Calculated properties

crystal, space group, system, theory, mean atomic volume [Å³ per atom], experiment
orthorhombic RuP (ruthenium monophosphide), Pnma, without spin polarization, DFT-r2SCAN, 13.4, -
triclinic Zn6Mn5Ge3N14, P1, -, DFT-r2SCAN, 11.3, -
orthorhombic AlSb (aluminum antimonide), Pbam, -, r2SCAN+rVV10, 29.8, AlSb (F-43m): volume 28.86 Å³/atom (diffraction)
K4Pd2PoSe2S, Cm, -, vdW-DF-cx, 27.8, -
NdBiOS2, P4/nmm, -, HSE06+D3, 21.4, -
tetragonal HfBeSi, I4_1md, -, r2SCAN+rVV10, 14.0, -
monoclinic NaInSb4, C2/c, -, r2SCAN+rVV10, 32.9, -
BaCd(O2)2, I41/a, -, r2SCANh, 16.4, -
monoclinic Cu21OTe16, Pm, -, DFT-r2SCAN, 20.5, -
cubic Cu15Si4, I-43d, -, DFT-r2SCAN, 11.7, volume 11.99 Å³/atom (diffraction)
monoclinic Li8InGa7Te16, P2, -, r2SCAN+rVV10, 29.8, -
BaB2C8, C2/c, -, DFT-HSE06, 13.3, -